Experiment gives CdS (F-43m) a volume of 24.81 Å³/atom (diffraction).
Q: What does DFT-HSE06 give for rock-salt cadmium monosulfide (Fm-3m, No. 225)?
A: The volume is 20.3 Å³ per atom.

Task: estimate the DFT-PBEsol result for barium magnesium tetrafluoride (Cmcm, No. 63) (ε_[010] = +2%, uniaxial).
Answer: mean electron mass 0.50 electron masses

Task: estimate the SevenNet-0 (machine-learned potential) result for Fe6GaAl (P4/mmm) (remark: without LO-TO splitting).
Answer: top optical phonon 323 cm⁻¹

Q: What does HSE06+D3(BJ) give for Zr3TeS5 (P31m)?
A: The calculated band gap is 1.33 eV.

Q: What does LAK give for HfZr3S6Se2 (R-3m) (remark: doubtful: it includes the strain energy of another functional's geometry)?
A: The energy of formation is -1.74 eV per atom.

Task: estimate the DFT-PBEsol result for Sc2GaAlN4 (P4mm) (remark: without LO-TO splitting).
Answer: top optical phonon 747 cm⁻¹

Q: What does AM05 give for AgCu<sub>3</sub>Al<sub>6</sub> (P3m1, No. 156)?
A: The energy of formation is -0.09 eV per atom.

Task: estimate the r²SCAN+rVV10 result for CoNiPt<sub>2</sub> (P-6m2, No. 187).
Answer: net moment 0.88 μB per atom

Q: What does PET-OMat-S (machine-learned potential) give for FeCo2Rh (C2/m)?
A: The elastic Debye temperature is 456.8 K.

Q: What does r²SCAN+rVV10 give for C<sub>3</sub>H<sub>3</sub>BrN<sub>2</sub>O<sub>3</sub> (P2<sub>1</sub>/m, No. 11)?
A: The calculated band gap is 3.42 eV.

Q: What does DFT-HSE06 give for Cu<sub>3</sub>TeS<sub>3</sub>F (R3m, No. 160) (remark: doubtful)?
A: The mean electron mass is 0.54 electron masses.

Task: estimate the DFT-r2SCAN result for LaSc<sub>6</sub>GaN<sub>8</sub> (C2/m, No. 12).
Answer: mean distance from the Ga site to its 6 nearest neighbours 2.252 Å

Measurements on CaZrO3 (Pm-3m) find a volume of 12.99 Å³/atom (diffraction).
Q: What does MACE-MPA-0 (machine-learned potential) give for calcium zirconium trioxide (R-3c, No. 167)?
A: The volume is 13.6 Å³ per atom.

Q: What does SevenNet-0 (machine-learned potential) give for ZrIn<sub>3</sub> (I4/mmm, No. 139)?
A: The volume is 22.9 Å³ per atom.

Q: What does DFT-r2SCAN give for Ta7Co6 (R-3m)?
A: The volume is 14.1 Å³ per atom.

Task: estimate the DFT-r2SCAN result for AlB2-type TiB2 (P6/mmm) (+2.4% uniaxial strain along [11-20]).
Answer: density of states within about 0.2 eV of the Fermi level 0.129 states/eV per atom, energy relative to the unstrained cell 9.565 meV/atom and uniaxial stress, positive in tension 14.80 GPa

Task: estimate the DFT-PBEsol result for IrSiP (Pmn2<sub>1</sub>, No. 31) (+1.5% (010) biaxial strain) (remark: doubtful: the gap is so narrow that the bands may be crossed or inverted).
Answer: calculated smallest direct gap 0.656 eV

Q: What does PET-OMat-S (machine-learned potential) give for Co<sub>2</sub>ZnSn<sub>4</sub> (R-3m, No. 166)?
A: The shear modulus (Hill average) is 32.65 GPa, the Young's modulus (Hill average) is 86.74 GPa, the elastic constant C11 is 125.7 GPa, the elastic constant C12 is 61.87 GPa, the elastic constant C13 is 58.80 GPa and the elastic constant C33 is 148.7 GPa.

Task: estimate the r²SCAN+D3(BJ) result for C<sub>4</sub>H<sub>12</sub>CuN<sub>2</sub>O<sub>4</sub> (P2<sub>1</sub>/c, No. 14).
Answer: largest spin moment on one atom 0.648 μB

Q: What does PET-OMat-S (machine-learned potential) give for Nb<sub>2</sub>PtPd<sub>3</sub> (Pmm2, No. 25)?
A: The energy of formation is -0.50 eV per atom.

Task: estimate the DFT-PBEsol result for CaV<sub>3</sub>O<sub>8</sub> (P2<sub>1</sub>/m, No. 11).
Answer: volume 12.3 Å³ per atom

Q: What does mBEEF give for Y<sub>3</sub>TaCo<sub>8</sub> (R3m, No. 160) (remark: doubtful: it includes the strain energy of another functional's geometry)?
A: The energy of formation is -0.11 eV per atom.

Q: What does MACE-MPA-0 (machine-learned potential) give for MgMoN<sub>2</sub> (P6<sub>3</sub>/mmc, No. 194) (applied [11-20]–[0001] shear of +1.5%)?
A: The energy relative to the unstrained cell is 0.664 meV/atom and the shear stress is 1.407 GPa.

Q: What does DFT-PBEsol give for Zn<sub>2</sub>VSe<sub>4</sub> (I-4, No. 82)?
A: The volume is 23.2 Å³ per atom.

Q: What does PBEsol+DMFT give for La2Co2O5 (Pbam)?
A: The largest lasting moment of a d shell in the paramagnet is 2.779 μB and the largest instantaneous moment of a d shell is 2.831 μB.

Task: estimate the r²SCAN+D3(BJ) result for sulfur(VI) oxide (P2<sub>1</sub>/c, No. 14) (uniaxially strained by +2% along [001], zero transverse strain).
Answer: hole mass (harmonic mean over directions) 3.851 m_e, energy relative to the unstrained cell -0.246 meV/atom and uniaxial stress, positive in tension 0.454 GPa

Task: estimate the HSE06+D3(BJ) result for indium sesquitelluride (Imm2, No. 44) (remark: doubtful: it includes the strain energy of another functional's geometry).
Answer: energy relative to the F-43m structure -51.25 meV/atom

Q: What does EAM (force field) give for CoPd4Ni2Au (P4mm)?
A: The shear modulus (Hill average) is 48.23 GPa, the Young's modulus (Hill average) is 132.2 GPa, the elastic constant C11 is 245.9 GPa, the elastic constant C12 is 113.6 GPa, the elastic constant C13 is 155.3 GPa and the elastic constant C33 is 194.5 GPa.

Q: What does r²SCAN+D3(BJ) give for Se2S (P21) (-2.4% biaxial strain in the (001) plane) (remark: doubtful: it relaxed to a cell whose proportions differ from the given one's by over 8%)?
A: The volume is 25.8 Å³ per atom.

Task: estimate the DFT (LDA) result for Rh<sub>7</sub>Pt (Fmm2, No. 42).
Answer: density of states within about 0.2 eV of the Fermi level 1.676 states/eV per atom

Task: estimate the DFT-PBEsol result for IrAl<sub>2</sub> (Fm-3m, No. 225) (ε_[111] = +1%, uniaxial).
Answer: volume 16.8 Å³ per atom

Task: estimate the AM05 result for CaAl<sub>2</sub>ZrO<sub>6</sub> (P4/mmm, No. 123).
Answer: volume 9.7 Å³ per atom